First-principles data

MgTe (magnesium telluride), (110) thin film, roughly 12 Å in thickness, outermost Te sites occupied by S by LDA => E_vac − E_VBM 4.4 eV
LaOs4As12 in Im-3 by r²SCAN => lattice parameter a 8.576 Å; vs measured: a = 8.542 Å (single crystal, 295 K, single-crystal X-ray diffraction)
HfPtSi (hafnium platinum silicide) in Pnma, (010) facet, t_film = 5.8 Å by PBEsol => avg. NN distance r_NN 2.512 Å, vertical distance between the film's topmost and bottommost nuclei 4.210 Å, minimum interatomic distance 2.324 Å
In3P2Sb in Imm2, (010) surface, 19.3 Å film by rSCAN => EA 4.2 eV
trigonal Te, Sb substitutional (SbTe), substituted fraction x = 1/27 by r²SCAN (remark: doubtful: it includes the strain energy of another functional's geometry) => substitution energy 0.1 eV
InGaTe2 (indium gallium telluride) in I4/mcm, Sn-on-Ga substitution (SnGa), substituted fraction x = 1/8 by rSCAN (remark: doubtful: it includes the strain energy of another functional's geometry) => substitution energy 1.1 eV
GeS in R3m, (11-20) facet, t_film = 15.0 Å by r²SCAN (remark: doubtful: the cells may differ in a second way, such as a distortion that only some of them made, so their differences needn't come from the stated change) => computed minimum direct energy gap 0.858 eV; vs measured: bulk GeS (Pnma): smallest direct gap = 1.6 eV (single crystal, room-temperature absorption)
fluorite-type PtAl2 in Fm-3m by PBEsol => average volume per atom 17 Å3/atom; vs measured: volume = 17.20 Å³/atom (diffraction)
MgCd2Zn3O6 (magnesium cadmium zinc oxide) in R3 by PBEsol => average volume per atom 13 Å3/atom
HfTi2VO8 (hafnium titanium vanadium oxide) in P2 by LDA => net spin moment 0.1 μ_B/atom
Ba2YNbO6 in Fm-3m, (110) surface, 6.0 Å film by HSE06@PBE => computed electronic band gap 3.7 eV; vs measured: bulk Ba2YNbO6 (Fm-3m): band gap = 3.8 eV (powder, diffuse reflectance)
Remeika phase La3Co4Sn13, Zn-on-Sn substitution (ZnSn) (12-fold site), substituted fraction x = 1/26 by MACE-MPA-0 (machine-learned potential) => substitution energy 0.2 eV